formula & space group & system & theory & remark & result & experimental value \\
\hline
(0 1 0) TaAu$_5$ surface & #38 & film 7.0 angstroms in thickness & HSE & doubtful & average DOS within approximately ±0.2 eV of the Fermi level 0.264 states/eV per atom & - \\
EuZnSbF & - & film, in (100) orientation,, thickness ~8 Å, Bi replacing the outermost Sb atoms & GGA-PBEsol & - & workfunction 2.97 eV & - \\
CuMnGaS$_3$ & #1 & neutral Cu on the S site (next to 2 Cu, 1 Ga and 1 Mn), 36-atom supercell & GGA-PBEsol & - & total magnetic moment per cell 1 μ_B; maximum local spin moment 3.917 μ_B & - \\
Mg3Cd3STe5 & P3m1 & neutral Cd interstitial, 48-atom cell & HSE & - & calculated largest gap near E$_F$ 0.896 eV; calculated highest occupied to lowest unoccupied eigenvalue gap 0.896 eV & - \\
(1 0 0) Ba$_2$In$_3$Bi$_2$ surface & #12 & film 11.5 angstroms in thickness & HSE12s & - & workfunction 3.33 eV & - \\
MgScGa & #194 & - & optB88-vdW & - & average DOS within approximately ±0.2 eV of the Fermi level 0.244 states/eV per atom & - \\
Ca6Mg2N & Fm-3m & (111) surface, 5.9 Å film & HSE & doubtful: it includes the strain energy of another functional's geometry & surface formation energy 0.57 J/m2 & - \\
Ru2Ir2CuAl3 & R-3m & (10-10) surface, 3.6 Å film & LDA & - & calculated electronic band gap 0.00 eV & - \\
AlSeO$_4$F & #2 & neutral O vacancy defect (site 1 of 4), 28-atom supercell, referenced to the pure elements & r²SCAN & - & E$_{form}$ 1.17 eV & - \\
4Hb-TaS2 & P63/mmc & Sb substituting for Ta (site 1 of 2), 1 in 12 & r²SCAN+D3(BJ) & - & substitution energy 4.26 eV & - \\
CaCuBi & #186 & Sb atom occupying a Bi lattice site, 1 of 8 replaced & GGA-PBEsol & - & average DOS within approximately ±0.4 eV of the Fermi level 0.115 states/eV per atom & - \\
PbSn$_5$Te$_6$ & #12 & - & SCAN+rVV10 & doubtful: it includes the strain energy of another functional's geometry & formation energy -0.24 eV/atom & - \\
Fe5CoNi4 & P4/mmm & - & PET-OMat-S (machine-learned potential) & - & formation energy -0.04 eV/atom & - \\
Nb$_2$Rh$_9$Zn & #123 & - & TPSS & doubtful: it includes the strain energy of another functional's geometry & formation energy -0.39 eV/atom & - \\
MnFeCo2 & I-4m2 & - & GGA-PBEsol & doubtful & average DOS within approximately ±0.4 eV of the Fermi level 1.181 states/eV per atom; spin polarisation in the vicinity of the Fermi level -20.76 %; G$_{Hill}$ 138.7 GPa; Young's modulus (Voigt–Reuss–Hill average) 337.0 GPa; second-order elastic constant C$_{11}$ 324.4 GPa; second-order elastic constant C$_{12}$ 154.6 GPa & - \\
V7Al & R-3m & - & r²SCAN+D3(BJ) & - & average DOS within approximately ±0.4 eV of the Fermi level 1.258 states/eV per atom & - \\
Hf$_2$ZrNbN$_4$ & #187 & Pb atom occupying a Zr lattice site, 1 of 4 replaced & r²SCAN+SOC & - & average DOS within approximately ±0.4 eV of the Fermi level 0.331 states/eV per atom & - \\
AmP & Fm-3m & (001) surface, 11.2 Å film & PBEsol+SOC & - & surface formation energy 0.98 J/m2 & - \\
AuSn$_2$ & #15 & - & HISS & - & calculated electronic band gap 0.00 eV & AuSn2 (Pbca): band gap = 0 eV (a metal, no gap) \\
Zn$_3$Al$_2$Sn$_3$N$_8$ & #6 & neutral Al vacancy defect (site 2 of 2), 32-atom supercell, referenced to the pure elements & HSE & doubtful: it includes the strain energy of another functional's geometry & E$_{form}$ 7.40 eV & - \\
Ge$_3$SeTe$_2$ & #156 & S atom occupying a Se lattice site, 1 of 4 replaced & HSE & - & calculated largest gap near E$_F$ 0.694 eV; calculated highest occupied to lowest unoccupied eigenvalue gap 0.694 eV & - \\
RhPtGe$_2$ & #31 & Ag atom occupying a Rh lattice site, 1 of 8 replaced & GGA-PBEsol & - & average DOS within approximately ±0.4 eV of the Fermi level 0.266 states/eV per atom & - \\
Li$_2$HfTeO$_6$ & #146 & N atom occupying an O lattice site (4-fold site), 1 of 24 replaced & GGA-PBEsol & doubtful & calculated largest gap near E$_F$ 1.566 eV & undoped Li2HfTeO6 (R3): band gap = 3.98 eV (powder) \\
CaPbGeO$_4$ & #43 & - & LDA & - & directionally averaged hole effective mass (harmonic mean) 1.374 mₑ & - \\